DFT results

ScAl<sub>2</sub>F<sub>9</sub> (scandium aluminum fluoride) (No. 164)
functional: SevenNet-l3i5 (machine-learned potential)
bulk modulus: 110 GPa

Rb2AgZrOF5 (I4mm)
functional: AM05
CBM effective mass: 0.56 m_e

Ti2Ga (P-62m)
functional: r2SCAN
average volume per atom: 16 Å³ per atom
measured: Ti2Ga (P63/mmc): volume = 16.15 Å³/atom (diffraction)

La<sub>2</sub>YAlN (lanthanum yttrium aluminum nitride) (No. 123)
functional: vdW-DF-cx
E<sub>form</sub>: -0.9 eV per atom

MgCdGe2As4 (I-4), -1% uniaxial strain along [100]
functional: PBEsol
remark: without LO-TO splitting
top zone-centre optical mode: 293 cm^-1

A15 IrV<sub>3</sub>, [001]–[110] shear strain: +1.5%
functional: MS0
electronic density of states near the Fermi level (within about 0.2 eV): 0.443 states/eV per atom
E(ε) − E(0): 0.870 meV atom⁻¹
stress in shear: 1.431 GPa

FeNiP (iron nickel phosphide) (No. 189)
functional: SCAN+rVV10
average volume per atom: 11 Å³ per atom

Fe2B (C2/m)
functional: r2SCAN
remark: without LO-TO splitting
top zone-centre optical mode: 732 cm^-1

ReHf<sub>2</sub>S<sub>3</sub>Te<sub>3</sub> (No. 156)
functional: r2SCAN+rVV10
electronic density of states near the Fermi level (within about 0.2 eV): 0.388 states/eV per atom

SnIn<sub>2</sub>TeO<sub>8</sub> (No. 65), 6 GPa
functional: MACE-MPA-0+D3(BJ) (machine-learned potential)
average volume per atom: 12 Å³ per atom

InGa<sub>3</sub>P<sub>2</sub>Bi<sub>2</sub> (No. 6)
functional: PET-OMat-S (machine-learned potential)
remark: without LO-TO splitting
top zone-centre optical mode: 305 cm^-1

HgPb<sub>6</sub>Se<sub>3</sub>Te<sub>4</sub> (No. 160)
functional: r2SCAN
CBM effective mass: 0.66 m_e

NbPdSi (I4mm)
functional: r2SCAN+SOC
E<sub>form</sub>: -0.4 eV per atom

Ta-Nb-W-Mo compound TaNbWMo (No. 139), ε<sub>biax</sub> = -0.5% in the (001) plane
functional: optPBE-vdW
electronic density of states near the Fermi level (within about 0.2 eV): 0.640 states/eV per atom
E(ε) − E(0): 1.211 meV atom⁻¹
mean in-plane stress (negative in compression): -2.018 GPa

body-centered cubic Mo, ε<sub>biax</sub> = -0.8% in the (111) plane
functional: OFR2
electronic density of states near the Fermi level (within about 0.2 eV): 0.602 states/eV per atom
average v<sub>F</sub>: 8.130 10⁵ m/s
direction-averaged ω<sub>p</sub>: 8.780 eV
unscreened plasma energy in the basal plane: 8.784 eV
c-axis Drude plasma frequency: 8.771 eV
(ρλ)_avg over directions: 5.938 10⁻¹⁶ Ω m²
measured: Mo (Im-3m): product of resistivity and mean free path = 6.2 10⁻¹⁶ Ω m² (film, 295 K, by Fuchs' model, Fuchs-Sondheimer fit of resistivity against thickness); unstrained Mo (Im-3m): plasma energy = 5.78 eV (from infrared Drude fit, optical)

ZnCdMgSe<sub>2</sub>S (No. 5)
functional: r2SCAN-L
CBM effective mass: 0.17 m_e

Ti-Au compound Ti<sub>3</sub>Au<sub>2</sub> (No. 139)
functional: HSE06
average volume per atom: 17 Å³ per atom

SnSr<sub>3</sub>Li<sub>4</sub>GeN<sub>6</sub> (No. 8)
functional: HSE06
average volume per atom: 14 Å³ per atom

ZrTa<sub>2</sub>NbB<sub>4</sub> (zirconium tantalum niobium boride) (No. 25)
functional: PBEsol
ρ(300 K): 15 μΩ·cm

CdNaClBr<sub>2</sub> (No. 11)
functional: PBEsol
softest optical mode frequency at q = 0 (negative if unstable): 39.48 cm^-1
ε<sub>∞</sub> (isotropic average): 3.416
directionally averaged long-wavelength refractive index: 1.848

Zr-Hf-Ru compound ZrHfRu<sub>2</sub> (No. 123)
functional: PBEsol+DMFT
highest long-lived on-site d-electron moment in the paramagnetic (PM) phase: 0.000 Bohr magnetons
largest unscreened (instantaneous) d-shell local moment: 1.462 Bohr magnetons
quasiparticle mass enhancement: 1.061

CdAlF<sub>6</sub> (cadmium aluminum fluoride) (No. 166), at the lattice parameters of CdTlF<sub>6</sub>
functional: LDA
electronic density of states near the Fermi level (within about 0.2 eV): 1.780 states/eV per atom

Sc-Pd-In-Ga compound ScPd<sub>2</sub>InGa<sub>2</sub> (No. 164)
functional: PBEsol
average volume per atom: 17 Å³ per atom

Sc-Rh-In compound Sc<sub>2</sub>Rh<sub>3</sub>In<sub>2</sub> (No. 166)
functional: HSE06
E<sub>form</sub>: -1.0 eV per atom